First-principles data

post-perovskite calcium tin oxide by rigid-ion Morse (force field) → volume 12.2 Å³ per atom [observed: CaSnO3 (Pm-3m): volume = 10.97 Å³/atom (diffraction)]
CoIrAl2 (space group P4/mmm), 1 + 1 superlattice by MACE-MPA-0 (machine-learned potential) → volume 12.7 Å³ per atom